Calculated properties

Within LDA, GaAl5P6 (space group P3m1) (in the GaAl5As6 lattice) is found to have a directionally averaged hole effective mass (harmonic mean) of 0.281 m_0. Rb6PbO5 (space group I4mm) was studied in MACE-MPA-0 (machine-learned potential), where its GH equals 16.43 GPa, its modulus of elasticity (Hill average) equals 42.13 GPa, its elastic stiffness coefficient c11 equals 61.92 GPa, its elastic stiffness coefficient c12 equals 26.79 GPa, its elastic stiffness coefficient c13 equals 19.65 GPa and its elastic stiffness coefficient c33 equals 41.66 GPa. ordered Zr1.5Ti0.5N (space group Pm) was studied in r²SCAN, where its electronic DOS in a window of about ±0.4 eV centered on the Fermi energy equals 0.475 states/eV per atom. Within HSE06, BiInS2Te (space group Imm2) is found to have a computed electronic band gap of 1.84 eV. Within SevenNet-l3i5 (machine-learned potential), fluorite-type CoSi2 (space group Fm-3m) is found to have a B0 of 182 GPa. Experimentally, CoSi2 (Fm-3m) has a bulk modulus of 158 GPa (298 K, 660 Å film on Si(100), from fitted C11 and C12, Brillouin scattering). Within PBE, Pb2MoWO8 (space group I-4) (-1% uniaxial strain along [110]) (remark: doubtful) is found to have an average electron effective mass of 1.25 m_0. RbPbI2Br (space group Pmmm) (at a pressure of 6 GPa) was studied in PBEsol, where its directionally averaged hole effective mass (harmonic mean) equals 0.210 m_0. Within PBEsol, BAlNP (space group Pmc2_1) is found to have a GH of 84.79 GPa, a modulus of elasticity (Hill average) of 217.8 GPa, a νH of 0.284, a longitudinal wave velocity of the polycrystalline aggregate of 9.712 km/s and a polycrystalline shear wave velocity of 5.331 km/s. Within HSE06@PBE, NaLi2F3 (space group Immm) is found to have a computed lowest direct band-gap energy E_dir of 9.774 eV. Within PBEsol, CrTaO4 (space group I41md) (+3% biaxial strain in the (001) plane) is found to have a volume of 11.2 Å^3/atom. KScSn2O6 (space group Amm2) was studied in MACE-MPA-0+D3(BJ) (machine-learned potential), where its GH equals 64.21 GPa, its modulus of elasticity (Hill average) equals 164.6 GPa, its νH equals 0.282, its longitudinal wave velocity of the polycrystalline aggregate equals 6.433 km/s, its polycrystalline shear wave velocity equals 3.544 km/s and its θD from elastic constants equals 493.1 K. MgAl (space group R-3m) (uniaxially strained by -3% along [1-100]) was studied in PBEsol, where its cell parameter along the c axis equals 14.49 Å, its volumetric mass density equals 2.258 g/cm3, its mean nearest-neighbor separation equals 2.959 Å, its minimum first-shell distance around Mg equals 2.959 Å, its largest Mg–ligand distance in the first coordination shell equals 3.063 Å and its average Poisson strain equals 0.771 %. Within PBE, MoAs (space group I41md) is found to have an electronic DOS in a window of about ±0.2 eV centered on the Fermi energy of 0.676 states/eV per atom and an avg. Fermi velocity vF of 3.642 10⁵ m/s. Within r²SCAN, ordered Sn0.25Ge0.5625Si0.1875 (space group P3m1) (uniaxially strained by +3% along [0001]) is found to have a volume of 25.7 Å^3/atom. Within r²SCAN, ordered Sn0.5Si0.125Ge0.375 (space group P3m1) (ε_biax = +3% in the (0001) plane) is found to have a volume of 29.8 Å^3/atom. V2CrMnO6 (space group P2_1/m) was studied in PBE+U, where its formation enthalpy equals -2.27 eV atom⁻¹. Within PBEsol, cubic perovskite GeTiO3 is found to have a softest optical mode frequency at q = 0 (negative if unstable) of -242.6 cm⁻¹, an average ε∞ of 9.740, a n∞ (orientational average) of 3.121 and a linear birefringence (e-ray index minus o-ray index) of 0.000. Within PBE, TlO4Cl (space group F-43m) (-1.5% biaxial strain in the (001) plane) is found to have a volume of 19.5 Å^3/atom. Experiment gives unstrained TlO4Cl (F-43m) a volume of 18.36 Å³/atom (diffraction). MgPbSSe (space group P3m1) was studied in LDA, where its average electron effective mass equals 0.41 m_0. Fe2RhCo (space group Cmcm) was studied in PBE, where its largest Rh–ligand distance in the first coordination shell equals 2.932 Å. Within r²SCAN, Ta5WN3 (space group Cm) is found to have a volume of 13.2 Å^3/atom. Ga2AlP3 (space group Cm) was studied in PBE, where its configurational energy relative to the ordered Cmc21 structure containing 44% unlike pairs equals -0.036 meV atom⁻¹. Within PW91, Fe2Pt3 (space group R-3m) (ISPIN = 1) is found to have an electronic DOS in a window of about ±0.4 eV centered on the Fermi energy of 1.469 states/eV per atom. Within PBEsol, TiSiC2 (space group P6_3mc) (in the HfSiC2 lattice) is found to have an elastic stiffness coefficient c33 of 196.0 GPa and an elastic stiffness coefficient c44 of 58.41 GPa.